First-principles data

Task: estimate the HISS+SOC result for Cs$_4$ZnP$_2$ (R$\bar{3}$m, no. 166) (biaxially strained by -1.6% in the (0001) plane).
Answer: calculated min. direct gap 2.097 eV

Q: What does GLLB-SC give for Al2Se3 (Imm2)?
A: The calculated min. direct gap is 3.159 eV.
Measurements on Al2Se3 (wurtzite, P63mc) find a band gap of 3.1 eV (298 K).

Q: What does DD-r²SCANH+SOC give for SrTeF$_6$ (C2/m, no. 12)?
A: The calculated min. direct gap is 8.191 eV.

Task: estimate the RS-DDH result for scandium(III) sulfide (Sc$_2$S$_3$) (R$\bar{3}$c, no. 167) (biaxially strained by -0.8% in the (11$\bar{2}$0) plane).
Answer: calculated min. direct gap 2.719 eV
Experimentally, unstrained Sc2S3 (Fddd) has a band gap of 2.53 eV (powder, diffuse reflection spectroscopy).

Q: What does HSE give for ScHfTaO$_6$ (P4$_2$nm, no. 102) (+4.5% uniaxial deformation along [100], cell otherwise fixed)?
A: The calculated min. direct gap is 4.983 eV.

Q: What does DD-PBE0 give for silver phosphate (Ag$_3$PO$_4$) (P$\bar{3}$m1, no. 164) (+1% axial strain in the [11$\bar{2}$0] direction)?
A: The calculated min. direct gap is 3.070 eV.

Q: What does HSE give for Ba$_2$LaSbO$_6$ (R$\bar{3}$, no. 148)?
A: The calculated min. direct gap is 5.928 eV.

Task: estimate the HSE result for InBPSb (R3m, no. 160).
Answer: calculated min. direct gap 1.275 eV